Cs2TlVF6 (Fm-3m): theory against experiment

Density
- calculated, r²SCAN: 5.37 g/cm³
- calculated, GGA-PBE: 5.1 g/cm³
- calculated, r2SCAN+U: 5.36 g/cm³
- lab: 5.38 g/cm³ (elpasolite, powder)

Lattice constant a
- calculated, GGA-PBE: 9.375 Å
- lab: 9.233 Å (cubic elpasolite)
- lab: 9.234 Å (diffraction)

Volume
- calculated, r²SCAN: 19.62 Å³/atom
- calculated, PET-OMat-S (machine-learned potential): 20.86 Å³/atom
- calculated, GGA-PBE: 20.6 Å³/atom
- calculated, r2SCAN+U: 19.66 Å³/atom
- lab: 19.68 Å³/atom (diffraction)